Simulation summary

SnPb$_2$SSe$_2$ (P$\bar{3}$m1, trigonal)
functional: PBE0
computed smallest direct gap: 0.963 eV

ScPS$_2$ (Cm, monoclinic)
functional: r2SCANh
computed smallest direct gap: 1.807 eV

AgInAt$_4$ (I$\bar{4}$, tetragonal), (001)-plane biaxial strain: -1.6%
functional: DFT (r2SCAN)
remark: without LO-TO splitting
highest-frequency Γ mode without LO–TO splitting: 152 cm-1

CrGa$_2$Te$_4$ (P$\bar{3}$m1, trigonal)
functional: hybrid DFT (HSE06)
DOS within ~0.2 eV of E$_F$: 0.242 states/eV per atom
DOS spin polarization near E$_F$: 55.70 %
largest on-site spin moment: 3.891 μB

LiSrSb (P$\bar{6}$m2, hexagonal)
functional: DFT (PBEsol)
average electron effective mass: 0.61 m0

Rb3TeO3F3 (R3)
functional: DFT (PBEsol)
average electron effective mass: 0.68 m0

CaSe$_3$ (Pc, monoclinic)
functional: DFT (r2SCAN)
average electron effective mass: 0.28 m0

scheelite-type CaMoO4 (I41/a)
functional: HSE06+BSE
binding energy E$_b$ of the lowest-energy direct exciton: 1.368 eV
lowest bright exciton energy: 3.837 eV
n$_{BSE}$(589 nm): 2.107
experimental value: refractive index = 1.974 (powellite, tetragonal, at 589 nm)

Rh$_2$CdZn$_3$ (Cmmm, orthorhombic)
functional: r2SCAN+D3(BJ)
volume per atom: 14.2 Å3/atom

NaLuS2 (R-3m), +1.5% biaxial strain in the (0001) plane
functional: DFT (PBEsol)
volume per atom: 21.5 Å3/atom
experimental value: unstrained NaLuS2 (R-3m): volume = 21.49 Å³/atom (293 K, diffraction)

ZrNi$_2$Ag$_3$ (P6/mmm, hexagonal)
functional: DFT (r2SCAN)
mass density: 8.907 g cm⁻³
mean NN distance: 2.658 Å
a-axis length: 5.158 Å
c-axis lattice parameter: 4.307 Å
average Ag-site bond length (8 nearest neighbors): 2.598 Å

SrLuCo$_4$Ge$_4$ (Cmmm, orthorhombic)
functional: optPBE-vdW
DOS within ~0.4 eV of E$_F$: 0.705 states/eV per atom

BaWF$_6$ (Fm$\bar{3}$m, cubic), +2% strain along the [001] axis, no transverse cell relaxation
functional: optB88-vdW
computed band gap: 0.00 eV

Pt$_3$B$_2$ (R$\bar{3}$c, rhombohedral)
functional: DFT (r2SCAN)
E$_{form}$: -0.25 eV/atom

Al$_4$Sb$_3$As (R$\bar{3}$m, rhombohedral)
functional: SOGGA
computed band gap: 0.00 eV

Cu$_5$Bi (C2/m, monoclinic)
functional: DFT (r2SCAN)
E$_{form}$: 0.24 eV/atom

VWCN (P3m1, trigonal), under uniaxial strain of +0.8% in the [11$\bar{2}$0] direction
functional: hybrid DFT (HSE06)
computed band gap: 0.00 eV

rock-salt tantalum monocarbide (Fm$\bar{3}$m, cubic)
functional: hybrid DFT (HSE06)
DOS within ~0.2 eV of E$_F$: 0.251 states/eV per atom
⟨v$_F$⟩: 11.98 10⁵ m/s

dititanium nitride (Pmmn, orthorhombic)
functional: hybrid DFT (HSE06)
DOS within ~0.2 eV of E$_F$: 0.514 states/eV per atom

AgBi$_3$O$_6$ (P2/m, monoclinic)
functional: PBEsol+D3(BJ)
volume per atom: 14.5 Å3/atom

diamond (carbon), under uniaxial strain of -1.2% in the [111] direction
functional: DFT (r2SCAN)
volume per atom: 5.6 Å3/atom
experimental value: unstrained C (Fd-3m): volume = 5.67 Å³/atom (313 K, diffraction)

Zr$_6$Zn$_4$InSn (I4/mmm, tetragonal)
functional: DFT (PBEsol)
bulk elastic modulus: 110 GPa

Na$_3$Sr$_3$AsSb$_2$ (P$\bar{6}$2m, hexagonal), at p = 4.5 GPa
functional: hybrid DFT (HSE06)
computed band gap: 1.70 eV

NbWSiP (Imm2, orthorhombic)
functional: TM
DOS within ~0.2 eV of E$_F$: 0.167 states/eV per atom
⟨v$_F$⟩: 3.722 10⁵ m/s